Calculated properties

Calculations on InGa3Sb4 in Pmm2 with PBEsol yield a volume of 30.6 Å³/atom.

With PBE, we obtain for SrIn2As2 in P6_3/mmc a volume of 29.4 Å³/atom.

As measured, Ni2MnIn (Fm-3m) has a volume of 14.01 Å³/atom (diffraction). Calculations on L21 Ni2MnIn with PBE yield a volume of 13.8 Å³/atom.

With MACE-MPA-0 (machine-learned potential), we obtain for Ba2SrZr2SnO9 in Cmmm a volume of 14.9 Å³/atom.

With PBE, we obtain for NaKH2 in P4/mmm a volume of 19.1 Å³/atom.

Measurements on SiO2 (C2221) find a volume of 15.08 Å³/atom (diffraction). Calculations on orthorhombic tridymite (SiO2) in C2221 with MACE-MPA-0 (machine-learned potential) yield a volume of 15.8 Å³/atom.

In experiments on ZrGeTe4 (Cmc21), the volume is 29.04 Å³/atom (150 K, diffraction). With PBE+D3(BJ), we obtain for ZrGeTe4 in Cmc2_1 a volume of 28.3 Å³/atom.

With LDA, we obtain for Pb2SeSO6 in Pm a volume of 14.3 Å³/atom.

With LDA, we obtain for β-ditantalum nitride a volume of 12.9 Å³/atom.

With r2SCAN, we obtain for Hf2Au3In3 in P-4m2 a volume of 19.8 Å³/atom.

With SevenNet-l3i5 (machine-learned potential), we obtain for Cs2KRbS6 in Cm a volume of 33.6 Å³/atom.

Calculations on ScInN2 in C2/m with PET-OMat-S (machine-learned potential) yield a volume of 12.3 Å³/atom.